ScInTe3 (Cmc21) by rev-vdW-DF2 => computed minimum vertical band gap 0.461 eV
cubic perovskite potassium niobium oxide, at 4 GPa by HSE06 hybrid DFT => computed minimum vertical band gap 3.612 eV
triclinic bismuth orthoniobate, -1% biaxial strain in the (010) plane by HSE06 hybrid DFT => computed minimum vertical band gap 3.692 eV [measured: BiNbO4 (P-1): optical gap 3.36 eV (at an unstated temperature, by diffuse reflectance, on a polycrystal)]
ZnCd4S4Se (P1) by HSE06 hybrid DFT => computed minimum vertical band gap 2.121 eV
anticotunnite lithia, -0.75% uniaxial strain along [001] by HSE06 hybrid DFT => computed minimum vertical band gap 7.610 eV, strain energy 0.300 meV atom⁻¹, uniaxial stress σ (positive in tension) -1.084 GPa
M'-lutetium orthotantalate (P2/c) by r2SCAN meta-GGA => computed minimum vertical band gap 4.897 eV
Ga2PAs (P-4m2) by PBE0@PBE => computed minimum vertical band gap 2.623 eV [measured: GaP0.5As0.5 (alloy, F-43m): smallest direct gap 2.04 eV (polycrystal, 1e+17 carriers per cm³, 300 K, electroreflectance)]
MgCd3Zn2Se6 (Cm), -1.5% biaxial strain in the (001) plane by HSE06 hybrid DFT => computed minimum vertical band gap 1.967 eV